Calculated properties

Crystal, Symmetry, System, measured, Method, Remark, Result
Zn₃As₂O₈, "C2/c, monoclinic", -, -, GGA-PBEsol, -, calculated electronic band gap 2.21 eV
B1 TiC, -, under 10 GPa pressure, TiC (Fm-3m) at ambient pressure: volume 10.13 Å³/atom (diffraction), GGA-PBEsol, -, volume per atom 9.6 A^3/atom
InB₃Sb₄, "R3m, rhombohedral", -, -, LDA, without LO-TO splitting, top zone-centre optical mode 603 cm-1
L10 NiZn, -, under uniaxial strain of -1% in the [110] direction, "unstrained NiZn (L1_0, P4/mmm): a = 2.76, c = 3.22 Å (small primitive tetragonal cell)", GGA-PBE, -, cell parameter a 2.700 Å; cell length c 3.313 Å; calculated density 8.533 g/cm3; mean nearest-neighbour (NN) spacing 2.521 Å; smallest first-neighbour distance of zinc 2.521 Å; maximum distance from Zn to its first-shell neighbors 2.700 Å
2H delafossite CuGaO₂, -, -, -, GGA-PBEsol, -, E_f -1.38 eV/atom
LiAgCl₂, "R3̄m, rhombohedral", under uniaxial strain of +0.8% in the [11̄00] direction, -, optB88-vdW, -, minimum optical phonon frequency ω_min at the Γ point (imaginary modes negative) 80.33 cm-1
Au₂Co₇Sn₃, "P3m1, trigonal", -, -, GGA-PBEsol, -, E_f 0.11 eV/atom
TiGeC2, P3m1, -, -, SevenNet-l3i5 (machine-learned potential), -, elastic constant C44 41.66 GPa; Poisson's ratio from the Hill-averaged bulk and shear moduli 0.349; polycrystalline longitudinal sound velocity 7.328 km s⁻¹; polycrystalline shear wave velocity 3.526 km s⁻¹; θD from the mean sound velocity 504.8 K
Al3As2Sb, P3m1, -, -, RPBE, -, hole effective mass (harmonic mean over directions) 0.215 mₑ; shear modulus (VRH average) 35.74 GPa; Young's modulus (Voigt–Reuss–Hill average) 88.52 GPa; elastic constant C11 109.2 GPa; elastic constant C12 32.11 GPa
Co2NiPt2CuAl6, Pmm2, +2.4% uniaxial strain along [001], -, GGA-PBEsol, -, cell parameter a 3.048 Å; lattice parameter b 4.070 Å; cell length c 12.42 Å; calculated density 8.535 g/cm3; mean nearest-neighbour (NN) spacing 2.511 Å; smallest first-neighbour distance of cobalt 2.461 Å
hexagonal NiSe, "P6₃/mmc, hexagonal", -, -, GGA-PBEsol, -, "N(E) within ~0.2 eV of EF 0.621 states/eV per atom; average electron speed at the Fermi level 4.495 10⁵ m/s; Drude plasma energy ħω_p averaged over directions 5.370 eV; ħω_p,ab 4.787 eV; c-axis Drude plasma frequency 6.379 eV; (ρλ)_avg over directions 8.433 10⁻¹⁶ Ω m²"
wurtzite GaN, P63mc, -, "highest zone-centre phonon 692 cm⁻¹ (300 K, inelastic x-ray scattering)", RPBE, without LO-TO splitting, top zone-centre optical mode 639 cm-1
TaNbO5, Pm, "+2.4% biaxial strain in the (001) plane, other dimensions held", -, HSE, -, calculated minimum direct energy gap 3.222 eV
Ga₂AlN₂Sb, "P3m1, trigonal", -, -, GGA-PBE, -, minimum optical phonon frequency ω_min at the Γ point (imaginary modes negative) 43.15 cm-1
Ru₃HgC, "Pm3̄m, cubic", "uniaxially strained by -3% along [110], zero transverse strain", -, GGA-PBE, -, N(E) within ~0.2 eV of EF 1.294 states/eV per atom; strain energy 15.06 meV atom⁻¹; tension-positive uniaxial stress -12.55 GPa
LiCrS2, C2/m, -, -, MACE-MPA-0 (machine-learned potential), -, shear modulus (VRH average) 38.39 GPa; Young's modulus (Voigt–Reuss–Hill average) 96.71 GPa; maximum phonon frequency at Γ (simulation cell) 333.3 cm-1; Poisson's ratio from the Hill-averaged bulk and shear moduli 0.259; polycrystalline longitudinal sound velocity 6.086 km s⁻¹; polycrystalline shear wave velocity 3.469 km s⁻¹
Ga5AlN6, P3m1, -, -, GGA-PBE, -, E_f -0.59 eV/atom
matlockite (PbFCl), "P4/nmm, tetragonal", -, "optical gap 4.59 eV (single crystal, transmission edge)", HSE06@PBE, -, calculated minimum direct energy gap 4.491 eV
Sn4SSe3, Cm, -, -, r2SCAN+rVV10, "doubtful: the k-mesh, or the interpolation on it, may be too coarse", energy relative to the Pm ordering -0.131 meV atom⁻¹
InH2Cl, P6/mmm, -, -, LDA, -, N(E) within ~0.2 eV of EF 0.155 states/eV per atom; average electron speed at the Fermi level 9.945 10⁵ m/s
monoclinic CoSb₂, "P2₁/c, monoclinic", "uniaxially strained by +1% along [100], zero transverse strain", -, GGA-PBE, -, mean nearest-neighbour (NN) spacing 2.544 Å; smallest first-neighbour distance of cobalt 2.519 Å; maximum distance from Co to its first-shell neighbors 2.612 Å
YHf₂Zr, "Pmm2, orthorhombic", under uniaxial strain of +2.4% in the [001] direction, -, GGA-PBE, -, N(E) within ~0.2 eV of EF 0.882 states/eV per atom; average electron speed at the Fermi level 2.752 10⁵ m/s; strain energy 5.085 meV atom⁻¹; tension-positive uniaxial stress 2.607 GPa
S, "P3₂21, trigonal", -, "S (Fddd): density 2 g/cm³ (293 K, crystalline)", r2SCAN+D3(BJ), -, calculated density 2.145 g/cm3; mean nearest-neighbour (NN) spacing 2.062 Å; cell parameter a 4.428 Å; cell length c 4.384 Å; S-site bond length averaged over the 2 nearest neighbours 2.062 Å
Rb₄NCl, "C2/m, monoclinic", under biaxial strain of -2.4% in the (001) plane, -, PET-OMat-S (machine-learned potential), doubtful: it relaxed to a cell whose proportions differ from the given one's by over 8%, volume per atom 50.9 A^3/atom